Computed values

- NiAs-type BaO in P63/mmc, Ti substituting for Ba, 1 in 18: r2SCAN meta-GGA theoretical widest gap near the Fermi level 2.418 eV, theoretical gap between filled and empty levels 0.562 eV [measured: undoped BaO (Fm-3m): band gap 3.9 eV]
- KLiBr2 in Cmcm, neutral Li vacancy, 32-atom cell: HSE06 hybrid DFT theoretical widest gap near the Fermi level 5.170 eV, net spin moment of the cell 1 μB, largest spin moment on one atom 0.181 μB
- GeSi4C5 in C2, No. 5, aluminum-for-germanium substitution, sublattice concentration 1/4: MS1 theoretical widest gap near the Fermi level 1.053 eV, theoretical gap between filled and empty levels 0.000 eV
- YGa6AlN8 in P-42m, No. 111: HSE06 hybrid DFT theoretical widest gap near the Fermi level 3.088 eV, theoretical gap between filled and empty levels 3.088 eV
- monoclinic wolframite scandium orthoniobate, gold-for-niobium substitution, sublattice concentration 1/4: DD-r²SCANH+SOC theoretical widest gap near the Fermi level 3.853 eV, theoretical gap between filled and empty levels 3.853 eV [measured: ScNbO4 (P2/c): optical gap 4.8 eV (from a fit with excitons, not a Tauc plot, at room temperature, by diffuse reflectance, on a powder)]
- Ga2AlAsSb2 in C222, No. 21, tin-for-arsenic substitution, 12.5% Sn doping: HSE06 hybrid DFT theoretical widest gap near the Fermi level 0.850 eV, theoretical gap between filled and empty levels 0.000 eV
- 1T-stannic sulfide: DD-RSH-CAM theoretical widest gap near the Fermi level 2.574 eV, theoretical gap between filled and empty levels 2.574 eV [measured: band gap 2.2 eV (CdI2 type, berndtite)]
- CdZnSSe in P3m1, No. 156: HSE06 hybrid DFT theoretical widest gap near the Fermi level 1.718 eV, theoretical gap between filled and empty levels 1.718 eV [measured: Cd0.5Zn0.5S0.5Se0.5 (wurtzite, P63mc): band gap 2.45 eV (film, 300 K, optical transmission)]